[evGW0] marcasite-type RuP2, geometry: r2SCAN: computed E_g (direct) = 1.41 eV
[HSEsol] 1T-VSe2 in P-3m1 (remark: in its own antiferromagnetic order): magnetic moment = 0.00 μB per atom
[HSEsol] EuLiPSe4 in Ama2, No. 40: average volume per atom = 25.2 A^3/atom
[HSE06] BiMn2O5 in Pbam, on the r2SCAN structure (remark: on the structure from r²SCAN): electronic part of the relative permittivity (ε_el) = 6.34
[AM05] antifluorite K2O in Fm-3m, No. 225: average volume per atom = 21.8 A^3/atom [measured: volume = 22.22 Å³/atom (diffraction)]
[PBE0] neodymium orthoferrite (FeNdO3), r2SCAN+U relaxed structure (remark: 4f levels left out): computed energy band gap = 4.40 eV [measured: optical gap = 2.06 eV (orthorhombic)]
[r2SCAN] BiPdGd in F-43m, No. 216: unit-cell parameter a = 6.730 angstrom [measured: a = 6.68 Å (single crystal, XRD on crystal facets)]
[HSE06] FeLa4Sb2S10 in Pbcm, No. 57 (remark: in its own antiferromagnetic order): magnetic moment = 0.00 μB per atom
[RPBE] K2Ce(PO4)2 in I41/amd: unit-cell parameter a = 7.002 angstrom, lattice parameter c = 18.133 angstrom [measured: a = 7.032, c = 16.68 Å (diffraction)]
[PBEsol] D03 Fe3Si: rigidity modulus μ of the isotropic aggregate = 111 GPa, polycrystalline elastic modulus E = 286 GPa, isotropic Poisson's ratio = 0.282, elastic stiffness c11 = 303 GPa, elastic stiffness c12 = 176 GPa, elastic stiffness c13 = 176 GPa [measured: shear modulus = 88 GPa (experimental value quoted from Rausch and Kayser), Young's modulus = 203.07 GPa, C11 = 232 GPa (single crystal, 293 K, ultrasonic), C12 = 156 GPa (single crystal, 293 K, ultrasonic)]
[HSEsol] FeOCl in Pmmn, No. 59: Fe spin magnetic moment m_s = 3.90 μB
[PBE] AlMnCu2 Heusler alloy: Mn spin magnetic moment m_s = 3.37 μB [measured: ordered moment = 4 μB (Heusler, for Mn)]